Computed values

Crystal  Symmetry  Case  Theory  Remark  Result  experimental value
GeBi2Sb2Te7  P-3m1  -  SCAN  -  calculated min. direct gap 0.244 eV  -
Cs2AgTaS4  Fddd  -1.5% uniaxial strain along [100]  PBEsol  -  harmonic mean of the directional hole effective masses 1.597 m_0; strain energy Es 1.435 meV atom⁻¹; uniaxial stress (tension positive) -0.936 GPa  -
CV2  P-3m1  +2.25% biaxial strain in the (0001) plane  r2SCAN  without LO-TO splitting  ω_max(Γ) 652 cm-1  -
Na6CS  P-6m2  -  PBEsol  -  lattice parameter a 4.777 Å; c 8.564 Å; ρ 1.786 g/cm³; average distance from each atom to its closest neighbor 2.643 Å  -
CdBiS2Br  C2/m  -  PBE  -  mean atomic volume 26.0 A^3/atom  volume = 24.94 Å³/atom (293 K, diffraction)
MoSeS  P-3m1  +2.4% biaxial strain in the (0001) plane  GFN1-xTB (tight binding)  doubtful: it relaxed to a cell whose proportions differ from the given one's by over 8%  mean atomic volume 19.9 A^3/atom  -
VHf2S3Se3  P3m1  -  PBEsol  -  max. atomic spin moment ms 1.160 μB  -
Cu2Sb-type MnAlGe  -  -3% uniaxial strain along [001]  PBE  -  electronic density of states near the Fermi level (within about 0.2 eV) 0.505 states/eV per atom; spin polarization ratio near the Fermi energy -54.04 %; max. atomic spin moment ms 1.838 μB  unstrained MnAlGe (P4/nmm): ordered moment = 1.4 μB (powder, for Mn, neutron diffraction)